First-principles data

* orthorhombic Ag5P2PtY2 (Fmm2, #42): DFT (r2SCAN) mean distance from Ag to its nearest neighbour 2.641 Å
* rhombohedral Al2CaO6Ti (R-3, #148): DFT (r2SCAN) (remark: without LO-TO splitting) highest zone-center phonon 683 cm⁻¹
* tetragonal AgCu8 (I4/mmm, #139), under biaxial strain of +2.4% in the (001) plane, other dimensions fixed: PET-OMAD-S (machine-learned potential) (remark: without LO-TO splitting) highest zone-center phonon 227 cm⁻¹
* tetragonal Al3AsP2 (I-4m2, #119): DFT-PBEsol (remark: doubtful) electron effective mass 0.32 electron masses
* cubic CTiZr3 (Pm-3m, #221): TM formation energy -0.3 eV per atom
* chalcopyrite BeN2Si: PET-MAD-S 1.6 (machine-learned potential) volume 8 Å³ per atom; vs lab value: BeN2Si (Pna21): volume = 8.36 Å³/atom (diffraction)
* B4AsSb3 (R3m): DFT (LDA) volume 16 Å³ per atom
* orthorhombic CsNbS3 (Amm2, #38): hybrid DFT (HSE06) calculated band gap 1.7 eV
* cubic C (Fd-3m, #227), uniaxial strain ∥ [110]: -1%: AM05 volume 6 Å³ per atom; vs lab value: unstrained C (Fd-3m): volume = 5.67 Å³/atom (323 K, diffraction)
* orthorhombic ordered In0.25Ga0.75As (Pmm2, #25), under biaxial strain of -0.5% in the (010) plane: PET-OMAD-S (machine-learned potential) energy relative to the unstrained cell 0.495 meV/atom, mean in-plane stress, positive in tension -0.642 GPa
* orthorhombic Br3Cl2NbRb2Se (Fmm2, #42): DFT (r2SCAN) (remark: without LO-TO splitting) highest zone-center phonon 342 cm⁻¹
* N2S3O (Cc): rVV10 calculated smallest direct gap 2.150 eV
* tetragonal Ag2GeSiSr2 (P4mm, #99): PET-MAD-S 1.6 (machine-learned potential) (remark: without LO-TO splitting) highest zone-center phonon 222 cm⁻¹
* trigonal HgS6Zn5 (P3m1, #156): DFT-PBEsol (remark: doubtful) mean electronic relative permittivity 6.722, mean lattice thermal conductivity at 300 K 3.776 W/(m K), lattice thermal conductivity across the c axis at 300 K 5.247 W/(m K), lattice thermal conductivity along the c axis at 300 K 0.832 W/(m K), mean lattice thermal conductivity at 300 K with a single isotope of each element 3.998 W/(m K), long-wavelength refractive index (mean over directions) 2.593
* orthorhombic AuRbSe (Cmcm, #63), at the lattice parameters of CsAuSe: DFT-PBEsol hole mass (harmonic mean over directions) 0.828 m_e
* Fr2RbBiH3F3 (Fmm2): N12 hole mass (harmonic mean over directions) 1.099 m_e